Simulation summary

With PBEsol, we obtain for B2PAs in P-4m2 (at a pressure of 4 GPa) a volume of 12.2 Å³/atom. Calculations on W2Re2S7Se in P3m1 with HISS+SOC yield a computed band gap of 0.00 eV. With AM05, we obtain for HfScRh2Cu2Si4 in C222 a volume of 14.5 Å³/atom. With PBEsol, we obtain for CaCoOS in Cmc2_1 (+4.5% shear deformation between [010] and [100]) a magnetic moment of 0.00 μB/atom. Calculations on HfNb2Mo in Immm with AM05 yield a density of states within about 0.2 eV of the Fermi level of 1.111 states/eV per atom and a mean Fermi velocity of 4.180 10⁵ m/s. Calculations on Ti3Pt in Pm-3n (at a pressure of 3 GPa) with MEAM (force field) yield a volume of 16.2 Å³/atom. As measured, Ti3Pt (Pm-3n) at ambient pressure has a volume of 15.91 Å³/atom (diffraction). With PBEsol, we obtain for LiYS2 in R3m a hole mass (harmonic mean over directions) of 0.573 m_e. With PBEsol, we obtain for TlGeGaF6 in P3 a formation energy of -2.23 eV/atom. With GW (G0W0 from r²SCAN), we obtain for MgZn3S2Se2 in R3m (+1% uniaxial strain parallel to [0001]) a computed band gap of 2.87 eV. Calculations on Na2MgSnTe4 in P2/m with r²SCAN+SOC yield a density of states within about 0.2 eV of the Fermi level of 0.315 states/eV per atom. With PBEsol, we obtain for MgZn5CdO7 in Cm an electron effective mass of 0.14 m_e. With r²SCAN+SOC, we obtain for HfNbN2 in Pmm2 a volume of 11.3 Å³/atom. Calculations on CdPbGeO4 in Pmc2_1 with r2SCAN yield a lattice constant a of 3.295 Å, a lattice constant b of 9.926 Å, a lattice constant c of 5.979 Å, a density of 7.747 g/cm³ and a mean distance to the nearest neighbour of 2.089 Å. With r2SCAN, we obtain for MgZn2As2 in P-3m1 (on the lattice of MgZn2P2) a computed band gap of 0.57 eV. With HISS, we obtain for CaCu4Zn2 in I4/mmm a volume of 15.3 Å³/atom. Calculations on YScAu2Ge2 in P3m1 with rev-vdW-DF2 yield a volume of 19.8 Å³/atom. Calculations on LaPt3 in Pm-3m with WC (remark: doubtful) yield a mean Fermi velocity of 4.258 10⁵ m/s. Calculations on TaW4 in I4/mmm with rev-vdW-DF2 yield a volume of 16.2 Å³/atom. Calculations on CaCdO2 in Pnma with HSE06 yield a computed smallest direct gap of 2.136 eV. Experimentally, Cd0.5Ca0.5O (alloy, Fm-3m) has an optical gap of 2.83 eV. With rVV10, we obtain for ZrPt2SSe5 in P3m1 a formation energy of -0.68 eV/atom. With PBEsol, we obtain for TiSe2 in Pbcn (remark: without LO-TO splitting) a highest zone-center phonon of 323 cm-1. Calculations on Ca2PF in Pmmn (+3% biaxial strain in the (001) plane) with PBEsol yield a lowest optical phonon at the zone centre (negative if imaginary) of 86.59 cm⁻¹. Calculations on In2S2Te in I4_1md with LDA (remark: doubtful: it includes the strain energy of another functional's geometry) yield a formation energy of -0.50 eV/atom. With HSE06, we obtain for MgTaAu2 in Pmmm (same cell size and shape as MgTaIr2) a computed band gap of 0.00 eV.